DFT results

Crystal	Symmetry	Case	Theory	Result	experimental value
LiC	Immm	under biaxial strain of +0.8% in the (001) plane	PBE0	calculated minimum direct band gap 5.384 eV	-
alpha-quartz SiO2	P3121	at 8 GPa	GGA-PBEsol	unit-cell parameter a 4.654 Å; c lattice constant 5.251 Å; volumetric mass density 3.038 g/cm³; ⟨dNN⟩ 1.613 Å; shortest Si–X distance (X in the first shell) 1.613 Å; maximum first-shell Si–neighbour separation r_max 1.622 Å	SiO2 (quartz, P3121) at ambient pressure: a = 4.903, c = 5.393 Å; SiO2 (β-quartz (low-temperature form, trigonal), P3121) at ambient pressure: density = 2.65 g/cm³ (293 K)
zinc blende gallium(III) antimonide	F-43m	under biaxial strain of -1% in the (001) plane	PBE+SOC	mean atomic volume 29.7 Å^3/atom	-
Al2PAs	P-4m2	+4.5% biaxial strain in the (001) plane, other dimensions held	PET-MAD-S 1.6 (machine-learned potential)	energy relative to the unstrained structure 41.64 meV/atom; average in-plane stress (tensile positive) 6.312 GPa	-
SiGe	Imm2	-	r2SCAN+rVV10	mean atomic volume 22.4 Å^3/atom	-
Tl	P63/mmc	-	rSCAN	mean atomic volume 29.9 Å^3/atom	volume = 28.57 Å³/atom (297 K, diffraction)
α-germanium	-	under 1 GPa pressure	GGA-PBEsol	K0 73 GPa	Ge (diamond cubic, Fd-3m) at ambient pressure: bulk modulus = 77 GPa
osmium diselenide	Pnnm	-	GGA-PBEsol	lowest optical phonon frequency at Γ (imaginary shown as negative) 108.9 1/cm; mean κ_lat (T = 300 K) 33.25 W/m·K; mean phonon thermal conductivity κph at 300 K, excluding phonon-isotope scattering 36.01 W/m·K	-
β-MoB2	R-3m	-	r2SCAN meta-GGA	mean atomic volume 9.1 Å^3/atom	MoB2 (P6/mmm): volume = 8.14 Å³/atom (diffraction)
CsAu3Se2	P-3m1	-	GGA-PBEsol	lowest optical phonon frequency at Γ (imaginary shown as negative) 36.80 1/cm	-
rock salt scandium monophosphide	Fm-3m	under 8 GPa pressure	GGA-PBEsol	mean atomic volume 16.9 Å^3/atom	ScP (Fm-3m) at ambient pressure: volume = 18.74 Å³/atom (diffraction)
fcc metallic silver	-	-	GGA-PBEsol	mean atomic volume 16.6 Å^3/atom	volume = 17.05 Å³/atom (293 K, diffraction)
TaMo	P4/nmm	-	EAM (force field)	mean atomic volume 16.7 Å^3/atom	-
Ga2AlP2Sb	Cm	-	GGA-PBEsol	volumetric mass density 4.260 g/cm³; ⟨dNN⟩ 2.401 Å; unit-cell parameter a 13.28 Å; lattice constant b 4.008 Å; c lattice constant 5.666 Å; lattice parameter β (conventional cell) 115.2 deg	-
zinc-blende ZnSe	F-43m	-2% biaxial strain in the (001) plane	GGA-PBEsol	K0 71 GPa	unstrained ZnSe (F-43m): bulk modulus = 62.4 GPa
rock-salt LiCl	Fm-3m	-	GGA-PBEsol	unit-cell parameter a 5.061 Å; volumetric mass density 2.172 g/cm³; ⟨dNN⟩ 2.530 Å	a = 5.155 Å (rock-salt, 298 K, salt in PDMS foam, dry N2, after cooling from 80 C, in situ XRD), density = 2.07 g/cm³ (cubic, 298 K)